Calculated properties

ordered Cd<sub>0.2</sub>Zn<sub>0.8</sub>S<sub>0.8</sub>Te<sub>0.2</sub> (R3m)
functional: Stillinger-Weber (force field)
bulk modulus K: 97 GPa

TaTi5Rh2 (P-4m2)
functional: DFT (PBEsol)
bulk modulus K: 175 GPa

lead metavanadate (PbV<sub>2</sub>O<sub>6</sub>) (P-31m)
functional: SevenNet-l3i5 (machine-learned potential)
bulk modulus K: 87 GPa
lab value: PbV2O6 (Pnma): bulk modulus = 86.1 GPa (synchrotron powder X-ray diffraction under pressure in neon)

Al<sub>3</sub>Ga<sub>2</sub>PtSc<sub>3</sub> (P-62m)
functional: PET-OMat-S (machine-learned potential)
bulk modulus K: 97 GPa

Sn<sub>3</sub>Pb<sub>3</sub>Se<sub>2</sub>Te<sub>4</sub> (C2/m)
functional: SevenNet-0 (machine-learned potential)
bulk modulus K: 39 GPa

Si3C (P31m)
functional: DFT (PBEsol)
bulk modulus K: 137 GPa

BiZnS<sub>2</sub>Cl (C2/m)
functional: DFT (PBEsol)
bulk modulus K: 55 GPa

CaBa<sub>2</sub>Sb<sub>2</sub> (P-3m1)
functional: PET-MAD-S 1.6 (machine-learned potential)
bulk modulus K: 29 GPa